| crystal | symmetry | case | theory | remark | result | experimental value |
|---|---|---|---|---|---|---|
| CoCu5 | P4/mmm | +2.25% uniaxial strain along [001] | PET-OMat-S (machine-learned potential) | without LO-TO splitting | highest Γ-point phonon frequency 246 1/cm | - |
| K2AcSbS4 | P2/m | - | PBEsol | doubtful | mh* (harmonic average over directions) 1.044 m_e | - |
| InCl (indium monochloride) | P6_3/mmc | - | WC | - | theoretical bandgap 2.2 eV | - |
| Ba2Lu2O5 | Ima2 | - | LDA | doubtful: it includes the strain energy of another functional's geometry | enthalpy of formation -3.4 eV/atom | - |
| Ga4Sn | C2/m | - | OFR2 | - | enthalpy of formation 0.1 eV/atom | - |
| Zn3S2Te | R3m | - | HSE06 | - | theoretical bandgap 1.3 eV | - |
| wurtzite zinc telluride | - | biaxial ε∥ = +3%, (11-20) plane | PBEsol+D3(BJ) | - | theoretical bandgap 1.0 eV | ZnTe (P63mc): band gap = 2.3 eV (nanostructure, micro-photoluminescence of single nanowires at room temperature) |
| La3As2Se | C2/m | - | HSEsol+SOC | - | N(E) within ~0.4 eV of EF 0.272 states/eV per atom | - |
| CsSnCl2Br | Cm | - | PBEsol+D3 | - | mh* (harmonic average over directions) 0.120 m_e; G_VRH 8.40 GPa; VRH Young's modulus 23.15 GPa; ν_VRH 0.378; polycrystalline longitudinal sound velocity 3.306 km s⁻¹ | - |
| MgBiSe2Br | C2/m | - | PBEsol | - | lowest zone-center optical phonon frequency (negative if imaginary) 37.00 1/cm; average high-frequency dielectric constant 8.627; isotropic average of the lattice thermal conductivity tensor at 300 K 1.196 W/m-K; direction-averaged lattice contribution to the thermal conductivity at 300 K with every element isotopically pure 1.206 W/m-K; mean long-wavelength refractive index 2.937 | - |
| Ti5Fe | P4/mmm | - | LDA | - | N(E) within ~0.2 eV of EF 1.165 states/eV per atom | - |
| Al4S4TeSe | Cm | - | r²SCAN | doubtful: it includes the strain energy of another functional's geometry | energy of mixing ΔE_mix (reference states: Al2S2Se and Al2S2Te, both in space group C2/m) 3.592 meV per atom | - |
| MgAl2O4 spinel | Fd-3m | -1.5% uniaxial strain along [111] | PET-OMat-S (machine-learned potential) | - | isotropic average of the lattice thermal conductivity tensor at 300 K 31.17 W/m-K; in-plane (⊥ c) lattice thermal conductivity at 300 K 30.71 W/m-K; lattice contribution to the c-axis thermal conductivity at 300 K 32.09 W/m-K; direction-averaged lattice contribution to the thermal conductivity at 300 K with every element isotopically pure 31.57 W/m-K | unstrained MgAl2O4 (Fd-3m): thermal conductivity = 15 W/(m K) (ceramic); unstrained MgAl2O4 (spinel, Fd-3m): thermal conductivity = 0.15 W/(cm K) (single crystal, 298 K) |
| GaAlPSb | Pmm2 | - | rMGGAC | - | mh* (harmonic average over directions) 0.245 m_e | - |
| Cd2B | P-3m1 | lattice fixed to that of Mg2B | SevenNet-0 (machine-learned potential) | - | lowest zone-center optical phonon frequency (negative if imaginary) -131.3 1/cm | - |
| Ag2Pd2Ni | P2/m | - | SOGGA | - | theoretical bandgap 0.0 eV | - |
| Ga2Te3 (gallium sesquitelluride) | I4_1md | biaxial ε∥ = +0.75%, (001) plane | rev-vdW-DF2 | - | E(ε) − E(0) 0.655 meV per atom; average in-plane stress (σxx + σyy)/2 (tensile > 0) 0.423 GPa | - |
| PbH2CdO2Cl2 | P3m1 | - | PBEsol | - | lowest zone-center optical phonon frequency (negative if imaginary) 34.37 1/cm; average high-frequency dielectric constant 4.283; mean long-wavelength refractive index 2.070; refractive index difference ne − no -0.053 | - |
| GaAlN2 | P3m1 | biaxial ε∥ = +1.2%, (10-10) plane | WC | - | theoretical lowest direct bandgap 2.702 eV | - |
| ScRh2Si2 | I4/mmm | lattice fixed to that of ScCu2Si2 | r²SCAN | - | electron-phonon resistivity at 300 K 12 μΩ cm | - |
| TaNiCo | P63/mmc | - | r²SCAN | - | bulk modulus B0 244 GPa | - |
| CH2ClF (Freon 31) | P2_1 | under 2 GPa | r²SCAN | - | theoretical lowest direct bandgap 6.896 eV | - |
| ScCu2Al3 | P6/mmm | - | HSE06 | - | N(E) within ~0.2 eV of EF 0.232 states/eV per atom; G_VRH 77.56 GPa; VRH Young's modulus 186.6 GPa; second-order elastic constant C11 195.4 GPa; second-order elastic constant C12 46.42 GPa; second-order elastic constant C13 59.35 GPa | - |
| LaSc2NS2 | P-3m1 | - | MACE-MPA-0 (machine-learned potential) | without LO-TO splitting | highest Γ-point phonon frequency 372 1/cm | - |